Simulation summary

Crystal & Symmetry & System & Method & Remark & Theoretical band gap [eV] & experiment \\
\hline
tetragonal Cs2MnF4 & I4/mmm, tetragonal & - & r2SCANh & - & 4.7 & - \\
rhombohedral PbMnF6 & R-3, rhombohedral & - & r2SCAN+U & - & 0.6 & - \\
Li2S & Pnma & - & r2SCANh & - & 5.1 & - \\
triclinic Na2Mn3O7 & P-1, triclinic & - & r2SCAN+U & - & 2.1 & - \\
tetragonal SmAuBi2 & P4/nmm, tetragonal & - & r2SCAN+rVV10 & 4f levels left out & 0.0 & - \\
cubic SrRhO3 & - & - & r2SCAN meta-GGA & - & 0.0 & - \\
rhombohedral Ti3Cr4As7 & R-3m, rhombohedral & - & r2SCAN meta-GGA & - & 0.0 & - \\
Bi2O2S & Pnnm & - & r2SCAN meta-GGA & - & 1.2 & - \\
rhombohedral Hg3Te2I2 & R32, rhombohedral & - & G0W0 with spin-orbit coupling & - & 2.5 & Hg3Te2I2 (C2/c): band gap 1.93 eV \\
triclinic Hg3Ga2Br8 & P-1, triclinic & - & r2SCAN+rVV10 & - & 2.6 & - \\
hexagonal SrAgP & P63/mmc, hexagonal & start: r²SCAN & GW (G0W0 from r2SCAN) & - & 0.9 & - \\
tetragonal KAlTe2 & I-4m2, tetragonal & - & HSE06 hybrid DFT & - & 1.9 & - \\
PtI2 & P-1 & - & r2SCAN+rVV10 & - & 1.0 & - \\
tetragonal Mg3CdTe4 & P-4m2, tetragonal & - & HSE06 hybrid DFT & - & 2.8 & Mg3CdTe4 (alloy, F-43m): band gap 2.8 eV (film) \\
orthorhombic CrOsP & Pnma, orthorhombic & - & r2SCAN meta-GGA & - & 0.3 & - \\
cubic RbClO4 & F-43m, cubic & - & GGA-PBE & - & 5.1 & - \\
cubic Pa3Ni20B6 & Fm-3m, cubic & - & r2SCAN meta-GGA & - & 0.0 & - \\
tetragonal NaAcS2 & I41/amd, tetragonal & - & HSE06 hybrid DFT & - & 3.5 & - \\
monoclinic TaTe2 & C2/m, monoclinic & - & r2SCAN+rVV10 & - & 0.0 & band gap 0 eV (metallic, no gap) \\
orthorhombic AgFeSe2 & Pmc21, orthorhombic & - & r2SCAN meta-GGA & - & 0.7 & AgFeSe2 (phase not stated): band gap 0.3 eV \\
monoclinic Na2(N3)F & C2/c, monoclinic & - & HSE06 hybrid DFT & - & 5.6 & - \\
rhombohedral BiCd3I3 & R3m, rhombohedral & - & r2SCAN+rVV10 & - & 1.6 & - \\
orthorhombic BaAu2SnSe4 & I222, orthorhombic & - & HSE06 hybrid DFT & - & 1.4 & - \\
orthorhombic CsZnAuSe2 & Cmme, orthorhombic & - & HSE06 hybrid DFT & - & 2.7 & - \\
monoclinic LiAuI4 & P21/c, monoclinic & - & HSE06 hybrid DFT & - & 1.3 & - \\
rhombohedral Cs2NaAu3As2 & R-3m, rhombohedral & - & r2SCAN+rVV10 & - & 1.3 & - \\
orthorhombic K5Th2F13 & Cmc21, orthorhombic & - & an optimally tuned hybrid with spin-orbit coupling & - & 11.1 & - \\
rhombohedral LuUO4 & R-3m, rhombohedral & - & r2SCAN+U & - & 1.4 & - \\
hexagonal Bi2Cd3I12 & P622, hexagonal & - & HSE06 hybrid DFT & - & 3.6 & - \\
rhombohedral LiLuO2 & R-3m, rhombohedral & - & HSE06 hybrid DFT & - & 6.1 & - \\
orthorhombic LiAgVO4 & Imma, orthorhombic & - & r2SCAN+U & - & 0.3 & - \\
tetragonal BaLaAgCuO4 & P4mm, tetragonal & - & r2SCAN meta-GGA & - & 0.7 & - \\